Computed values

Within PBE0, perovskite-type rubidium niobate (space group Amm2, #38) (ε_[001] = -2.4%, uniaxial) is found to have a computed lowest direct bandgap of 4.840 eV.

When BP (F-43m) is measured, the smallest direct gap is 4.25 eV (film, photo- and electroreflectance). zincblende boron monophosphide (ε_[110] = -1%, uniaxial) was studied in PBE+D3(BJ), where its computed lowest direct bandgap equals 3.284 eV.